Computed values

We ran PET-OMAD-S (machine-learned potential) on elemental manganese (space group Fm-3m) and found that its cell volume per atom is 10 A^3/atom. In the lab, Mn (I-43m) shows a volume of 12.20 Å³/atom (diffraction).

When HfNb2Se6 (space group P-31m) is calculated with HSE06+D3(BJ), the E_form is -1.1 eV atom⁻¹.

We ran vdW-DF on GaPOS3 (space group P1) (+2.4% uniaxial strain along [001]) and found that its cell volume per atom is 23 A^3/atom.

We ran DFT-r2SCAN on BaIrRhO6 (space group P312) (remark: without LO-TO splitting) and found that its highest phonon wavenumber at q = 0 (without LO–TO splitting) is 695 cm^-1.

When h-boron nitride (+1.2% uniaxial strain along [1-100]) is calculated with rev-vdW-DF2, the cell volume per atom is 9 A^3/atom. Experimentally, unstrained BN (P63/mmc) has a volume of 9.04 Å³/atom (diffraction).

When La4Lu2O9 (space group P3m1) is calculated with DFT-r2SCAN, the frequency of the lowest Γ-point optical mode (negative values denote imaginary frequencies) is 46.13 cm^-1.

When TiIrCoAl (space group F-43m) (on the lattice of HfIrCoAl) is calculated with DFT-PBEsol, the magnetic moment is 0.2 μB/atom.

When FeSi-type ruthenium monosilicide (+0.5% uniaxial strain along [110]) is calculated with PET-MAD-S 1.6 (machine-learned potential), the cell volume per atom is 13 A^3/atom.

When RbKZn2P2 (space group P-3m1) is calculated with DFT-PBEsol (remark: doubtful), the static k value is 12.

We ran DFT-PBEsol on NbB4 (space group P6_3/mmc) and found that its incompressibility is 258 GPa.

We ran DFT-r2SCAN on ordered CaS0.5Se0.5 (space group R-3m) and found that its cell volume per atom is 25 A^3/atom.

We ran MACE-MPA-0 (machine-learned potential) on TiCu2Ag (space group P4mm) and found that its cell volume per atom is 15 A^3/atom.

We ran HSEsol+SOC on TiNbVW (space group F-43m) and found that its calculated band gap is 0.0 eV.

We ran DFT-PBEsol on ordered Sr0.5Ca0.5Br (space group R-3m) and found that its frequency of the lowest Γ-point optical mode (negative values denote imaginary frequencies) is 32.45 cm^-1.

When Mg3Pt2Cu (space group Cmmm) is calculated with vdW-DF-cx, the E_form is -0.6 eV atom⁻¹.

We ran r2SCAN+rVV10 on calcium wolframate (space group P2/c) (+1.6% biaxial strain in the (100) plane, other dimensions held) and found that its calculated band gap is 3.8 eV.